Calculated properties

DFT-PBE run on K₂NaCl₃ [P3̄m1], +2.4% (0001) biaxial strain finished: volume = 29.7 Å³ per atom
DFT-PBEsol run on Ga₃As₂Sb [I4̄m2] (remark: doubtful) finished: volume = 24.8 Å³ per atom
SevenNet-l3i5+D3(BJ) (machine-learned potential) run on YInGa2O6 [P-3m1] finished: volume = 12.2 Å³ per atom
DFT-PBE run on La₂YAl₃O₉ [Cmmm], +0.8% (001) biaxial strain finished: volume = 11.0 Å³ per atom
DFT (LDA) run on β-In₂Se₃ finished: volume = 24.0 Å³ per atom [experiment: volume 27.85 Å³/atom (diffraction)]
SevenNet-l3i5 (machine-learned potential) run on Y₂GaVO₇ [Cm] finished: volume = 14.9 Å³ per atom
SevenNet-l3i5+D3(BJ) (machine-learned potential) run on ordered In₀.₇₅Al₀.₂₅As [P3m1] finished: volume = 27.1 Å³ per atom
PET-OMat-S+D3(BJ) (machine-learned potential) run on 1T-SnSe₂ [P3̄m1], P = 8 GPa finished: volume = 21.9 Å³ per atom [experiment: SnSe2 (P-3m1) at ambient pressure: volume 25.74 Å³/atom (diffraction)]
DFT (r2SCAN) run on cubic LaAlO₃ finished: volume = 10.8 Å³ per atom [experiment: volume 11.08 Å³/atom (diffraction)]
MACE-MPA-0 (machine-learned potential) run on ordered In₀.₃₇₅Ga₀.₆₂₅N [Pm], +0.5% (001) biaxial strain finished: volume = 13.2 Å³ per atom
DFT (LDA) run on GaAlNP [P3m1], uniaxially strained by +1.2% along [112̄0] finished: volume = 15.2 Å³ per atom
DFT (r2SCAN) run on AgIn [P6̄m2], uniaxially strained by +2.25% along [112̄0] finished: volume = 20.7 Å³ per atom
LAK run on WC-type NbN [P-6m2] finished: volume = 11.1 Å³ per atom [experiment: volume 10.44 Å³/atom (diffraction)]
DFT-PBE run on W₆Mo [R3̄], +1.5% (0001) biaxial strain finished: volume = 16.4 Å³ per atom
Stillinger-Weber (force field) run on Cd₂HgTe₃ [F222] finished: volume = 33.9 Å³ per atom
rev-vdW-DF2 run on CuSnZnO₃ [P4mm] finished: volume = 15.1 Å³ per atom
PET-OMAD-S (machine-learned potential) run on La₂Y₂Si₃ [P6̄m2], P = 1.5 GPa finished: volume = 29.7 Å³ per atom
DFT (r2SCAN) run on brannerite-type ZnV₂O₆ [C2/m], uniaxially strained by -2.4% along [010] finished: volume = 11.0 Å³ per atom [experiment: unstrained ZnV2O6 (C2): volume 11.07 Å³/atom (diffraction)]
MACE-MPA-0 (machine-learned potential) run on GdB5C [P4mm] finished: volume = 9.5 Å³ per atom
PET-OMat-S (machine-learned potential) run on vacancy-ordered double perovskite Cs₂PtCl₆ finished: volume = 32.9 Å³ per atom [experiment: volume 29.35 Å³/atom (diffraction)]
GFN1-xTB (tight binding) run on Pt [Fm-3m] finished: volume = 17.3 Å³ per atom [experiment: volume 15.09 Å³/atom (diffraction)]
DFT (r2SCAN) run on GeSi5N8 [Pm], -2% biaxial strain in the (001) plane finished: volume = 10.4 Å³ per atom
revTPSS run on HfSiO₄ [Ima2], P = 3 GPa finished: volume = 18.9 Å³ per atom [experiment: HfSiO4 (I41/amd) at ambient pressure: volume 10.73 Å³/atom (diffraction)]
MACE-MPA-0+D3(BJ) (machine-learned potential) run on W₂Mo₂S₇Se [Cm], uniaxially strained by -0.5% along [001] finished: volume = 18.2 Å³ per atom
PET-OMat-S (machine-learned potential) run on Ga₄AlP₄As [Imm2], -0.8% (001) biaxial strain finished: volume = 21.2 Å³ per atom
DFT-PBEsol run on In₂NP [Pmn2₁] finished: volume = 19.8 Å³ per atom
DFT-PBE run on HgMn3Te4 [P-3m1], spins alternating (10-10) planes finished: volume = 25.9 Å³ per atom
DFT-PBE run on Mg₆As₂BiSb [C2] finished: volume = 27.3 Å³ per atom
PET-OMat-S (machine-learned potential) run on BaSr2Ti3O9 [P4/mmm] finished: volume = 12.5 Å³ per atom
DFT-PBEsol run on SnGe7 [P3m1] finished: volume = 24.2 Å³ per atom
DFT-PBE run on VPtNi [Imm2], -1% uniaxial strain along [100] finished: volume = 13.1 Å³ per atom
PET-OMat-S (machine-learned potential) run on Cs2MnPtI6 [P-3m1] finished: volume = 41.4 Å³ per atom